crystal & space group & system & method & remark & computed band-gap energy [eV] & observed \\
\hline
FeO & Cmc2$_{1}$ & on the lattice of CoO & DFT-LDA & - & 0.00 & - \\
LiTiPdAl & F-43m & - & PBE0 & - & 1.77 & - \\
CsAcSeTe & R3m & - & PBE0 & - & 3.38 & - \\
MgBe$_{2}$As$_{2}$ & P$\bar{3}$m1 & - & GW (G0W0@r2SCAN) & - & 1.17 & - \\
TaPd$_{6}$Zn & P4/mmm & - & WC & - & 0.00 & - \\
Rb$_{2}$NaAuO & P4/mmm & on the lattice of K2NaAuO & DFT-LDA & doubtful: the gap is so narrow that the bands may be crossed or inverted & 0.07 & - \\
AgNi$_{2}$VS$_{4}$ & P$\bar{4}$2m & - & PBEsol+SOC & - & 0.00 & - \\
MgZnHg$_{4}$Se$_{4}$Te$_{2}$ & Cm & at 2 GPa & hybrid DFT (HSE06) & - & 0.80 & - \\
Sr4As2HBr & R-3m & - & MGGAC & - & 2.09 & - \\
BeTe & F-43m & +2.4% biaxial strain in the (110) plane & hybrid DFT (HSE06) & - & 2.61 & unstrained BeTe (F-43m): band gap 2.8 eV (indirect) \\
ZrSe$_{2}$I$_{2}$ & C2/m & +1% biaxial strain in the (001) plane & r2SCAN+D3(BJ) & - & 1.40 & - \\
triclinic Ga2SSeTe2Zn & P1 & - & DFT-LDA & - & 1.25 & - \\
HfSnS2Te2 & P3m1 & - & vdW-DF & - & 0.00 & - \\
Ti4Cr & I4/m & on the lattice of V4Cr & DFT (r2SCAN) & - & 0.00 & - \\
Au$_{2}$SiSe$_{3}$ & Cmc2$_{1}$ & on the lattice of Au2SiS3 & HSE06+D3 & - & 1.74 & - \\
GaAl2N3 & Imm2 & at 10 GPa & hybrid DFT (HSE06) & - & 4.55 & GaAl2N3 (alloy, P63mc): band gap 4.87 eV (film, optical transmittance and reflectance) \\